[BLYP] CdF3Li in No. 221: Poisson's ratio (Voigt–Reuss–Hill average) = 0.376
[SCAN] NaCl-type lithium bromide: Poisson's ratio (Voigt–Reuss–Hill average) = 0.228, longitudinal sound velocity v_l (polycrystalline) = 3.940 km/s, polycrystalline shear wave velocity = 2.340 km/s, θ_D from the mean sound velocity = 281.4 K; vs expt.: Poisson's ratio 0.253 (rock salt, 295 K, Hill average of single-crystal elastic constants, ultrasonic pulse), longitudinal speed of sound 3.613 km/s (rock salt, 300 K, Hill average of single-crystal elastic constants, ultrasonic pulse), transverse speed of sound 2.072 km/s (isotropic speed), Debye temperature 267 K (NaCl type, 298 K, diffraction, X-ray Debye-Waller factors)
[DFT (LDA)] HgInLi2 in No. 225, under an applied pressure of 2 GPa: Poisson's ratio (Voigt–Reuss–Hill average) = 0.259, longitudinal sound velocity v_l (polycrystalline) = 3.595 km/s, polycrystalline shear wave velocity = 2.049 km/s, θ_D from the mean sound velocity = 270.3 K
[DFT-PBE] zinc-blende indium(III) phosphide: Poisson's ratio (Voigt–Reuss–Hill average) = 0.276, empirical-model Hv = 4.731 GPa, longitudinal sound velocity v_l (polycrystalline) = 4.704 km/s, polycrystalline shear wave velocity = 2.615 km/s, θ_D from the mean sound velocity = 291.1 K; vs expt.: Poisson's ratio 0.292 (isotropic average of measured elastic constants), microindentation hardness 430 kgf/mm² (zinc blende, 20 g load, PMT-3 microhardness tester), longitudinal speed of sound 5.13 km/s, transverse speed of sound 3.1 km/s, Debye temperature 422 K (300 K, calorimetric)
[DFT-PBE] cubic titanium monocarbide: Poisson's ratio (Voigt–Reuss–Hill average) = 0.214, longitudinal sound velocity v_l (polycrystalline) = 10.05 km/s, polycrystalline shear wave velocity = 6.063 km/s, θ_D from the mean sound velocity = 920.6 K, mean carrier speed at the Fermi energy = 5.697 10⁵ m/s; vs expt.: Poisson's ratio 0.19, longitudinal speed of sound 10.03 km/s (298 K), transverse speed of sound 6.1 km/s (ceramic, 96% dense, pulse-echo ultrasonic), Debye temperature 845 K (calorimetric)
[DFT-r2SCAN] rock-salt MgSe in Fm-3m: Poisson's ratio (Voigt–Reuss–Hill average) = 0.216, longitudinal sound velocity v_l (polycrystalline) = 5.553 km/s, polycrystalline shear wave velocity = 3.342 km/s, θ_D from the mean sound velocity = 402.7 K
[DFT-PBE] zinc-blende aluminium phosphide: Poisson's ratio (Voigt–Reuss–Hill average) = 0.260, empirical-model Hv = 7.126 GPa, longitudinal sound velocity v_l (polycrystalline) = 7.939 km/s, polycrystalline shear wave velocity = 4.524 km/s, θ_D from the mean sound velocity = 543.7 K; vs expt.: Vickers hardness 9.4 GPa (zincblende), Debye temperature 687 K (300 K)
[DFT-r2SCAN] c-silicon: Poisson's ratio (Voigt–Reuss–Hill average) = 0.214, empirical-model Hv = 10.35 GPa, longitudinal sound velocity v_l (polycrystalline) = 9.026 km/s, polycrystalline shear wave velocity = 5.446 km/s, θ_D from the mean sound velocity = 658.5 K; vs expt.: Poisson's ratio 0.27 (298 K), Vickers hardness 11.7 GPa (175 g load), longitudinal speed of sound 8430 m/s, transverse speed of sound 5.35 km/s (298 K, isotropic average from elastic moduli), Debye temperature 650 K (diamond)
[PBE+D3(BJ)] rock-salt NaF in Fm-3m: Poisson's ratio (Voigt–Reuss–Hill average) = 0.249, longitudinal sound velocity v_l (polycrystalline) = 5.744 km/s, polycrystalline shear wave velocity = 3.321 km/s, θ_D from the mean sound velocity = 474.7 K; vs expt.: Poisson's ratio 0.233 (298 K, adiabatic, Hill average of single-crystal elastic constants, ultrasonic), longitudinal speed of sound 5.666 km/s (isotropic speed), transverse speed of sound 3.33 km/s (cubic, single crystal, 298 K), Debye temperature 492 K (NaCl structure, 298 K, from elastic constants)
[rigid-ion Morse (force field)] cubic BaSnO3 in Pm-3m, started as Pmmm: Poisson's ratio (Voigt–Reuss–Hill average) = 0.251, longitudinal sound velocity v_l (polycrystalline) = 6.207 km/s, polycrystalline shear wave velocity = 3.581 km/s, θ_D from the mean sound velocity = 490.7 K; vs expt.: Poisson's ratio 0.221 (polycrystal, 95% dense, ultrasonic pulse-echo), longitudinal speed of sound 6.37 km/s (at 95% of full density, at room temperature, by ultrasonic pulse-echo, on a polycrystal), transverse speed of sound 3814 m/s (cubic, ceramic, about 95% dense, ultrasonic pulse-echo), Debye temperature 497 K (cubic, single crystal, calorimetric)
[DFT-r2SCAN] Sr2Si (distrontium silicide) in No. 225, at the lattice parameters of Ca2Si: Poisson's ratio (Voigt–Reuss–Hill average) = 0.348, longitudinal sound velocity v_l (polycrystalline) = 4.877 km/s, polycrystalline shear wave velocity = 2.357 km/s, θ_D from the mean sound velocity = 251.9 K
[DFT-PBE] PbSn in No. 225, at the lattice parameters of SnSb: Poisson's ratio (Voigt–Reuss–Hill average) = 0.404